DFT results

| formula | symmetry | case | functional | remark | ω_max(Γ) [cm-1] | observed |
|---|---|---|---|---|---|---|
| Zr2N2Te | P-3m1, trigonal | - | PET-OMAD-S (machine-learned potential) | without LO-TO splitting | 543 | - |
| KAgMnCl6 | P312, trigonal | - | DFT (PBEsol) | without LO-TO splitting | 320 | - |
| Rh3Co4Ni | Pm, monoclinic | - | SevenNet-l3i5 (machine-learned potential) | without LO-TO splitting | 318 | - |
| CaLaPd2Si4 | Amm2, orthorhombic | - | PET-OMat-S (machine-learned potential) | without LO-TO splitting | 366 | - |
| CrPt9Cu2 | P4/mmm, tetragonal | - | r2SCAN meta-GGA | doubtful; without LO-TO splitting | 213 | - |
| Hf2PdSi2 | C2/m, monoclinic | - | MACE-MPA-0 (machine-learned potential) | without LO-TO splitting | 422 | - |
| Hf2TiRu | P4/mmm, tetragonal | - | DFT (PBEsol) | without LO-TO splitting | 225 | - |
| ThSeF2 | Pmmn, orthorhombic | - | DFT (PBEsol) | without LO-TO splitting | 398 | - |
| C10H24Cu2N4O8 | P-1, triclinic | at 0.5 GPa | rVV10 | not the ground state; without LO-TO splitting | 3089 | - |
| Nb4Zn3 | P6/mmm | - | DFT-LDA | without LO-TO splitting | 314 | - |
| Ti3GaN | Cmcm, orthorhombic | - | r2SCAN meta-GGA | without LO-TO splitting | 598 | - |
| C4H12I4N2 | P-1, triclinic | at 3 GPa | r2SCAN meta-GGA | without LO-TO splitting | 3247 | - |
| Sr2PbTiO6 | P4mm, tetragonal | - | MACE-MPA-0 (machine-learned potential) | doubtful: it relaxed to a cell whose proportions differ from the given one's by over 8%; without LO-TO splitting | 801 | - |
| PtRh3Al | Imm2, orthorhombic | - | r2SCAN meta-GGA | without LO-TO splitting | 268 | - |
| CaAgAuSiTe3Se | P1, triclinic | - | PET-OMat-S (machine-learned potential) | without LO-TO splitting | 384 | - |
| MgPb3Se2Te2 | R3m, rhombohedral | - | GFN1-xTB (tight binding) | without LO-TO splitting | 222 | - |
| HfAgGe2 | P4/nmm, tetragonal | - | DFT (PBEsol) | without LO-TO splitting | 213 | - |
| Mn2Rh3Bi | P-3m1, trigonal | - | PET-OMat-S (machine-learned potential) | without LO-TO splitting | 204 | - |
| Ni7AuAl4 | Pm, monoclinic | - | EAM (force field) | without LO-TO splitting | 305 | - |
| Mn2GaS4 | Fd-3m, cubic | - | MACE-MPA-0 (machine-learned potential) | not the ground state; without LO-TO splitting | 323 | - |
| Cs2TaOBr5 | I4mm, tetragonal | - | MACE-MPA-0 (machine-learned potential) | without LO-TO splitting | 935 | - |
| RhCo2Pt2Al5 | P4/mmm, tetragonal | - | DFT (PBEsol) | without LO-TO splitting | 404 | - |
| Na2ThSb2 | P-3m1 | - | MACE-MPA-0 (machine-learned potential) | without LO-TO splitting | 171 | - |
| Hf2TiVO8 | Pmm2, orthorhombic | - | PET-OMat-S (machine-learned potential) | without LO-TO splitting | 679 | - |
| ordered NiGe0.25Si0.75 | P4mm, tetragonal | - | GFN1-xTB (tight binding) | without LO-TO splitting | 303 | - |
| ordered Cs0.25Rb0.75GdS2 | R-3m, rhombohedral | - | MACE-MPA-0 (machine-learned potential) | without LO-TO splitting | 263 | - |
| CoMn2TaO6 | P1, triclinic | - | SevenNet-0 (machine-learned potential) | without LO-TO splitting | 692 | - |
| SrHfSn2O6 | F-43m, cubic | - | MACE-MPA-0 (machine-learned potential) | without LO-TO splitting | 788 | - |
| UBi2O6 | P-3m1, trigonal | +1% biaxial strain in the (0001) plane | r2SCAN meta-GGA | without LO-TO splitting | 644 | - |
| Ba2SrScTi2O9 | P-3m1, trigonal | - | HSE06 hybrid DFT | without LO-TO splitting | 736 | - |
| CO2 | Pbcn, orthorhombic | -1.5% biaxial strain in the (100) plane | HSE06+D3 | without LO-TO splitting | 2466 | CO2 (alpha-CO2 (cubic), Pa-3): highest zone-centre phonon = 2344 cm⁻¹ (film, 65 K, infrared transmission spectroscopy) |
| NiCo6Al | P4/mmm | - | DFT (PBEsol) | without LO-TO splitting | 357 | - |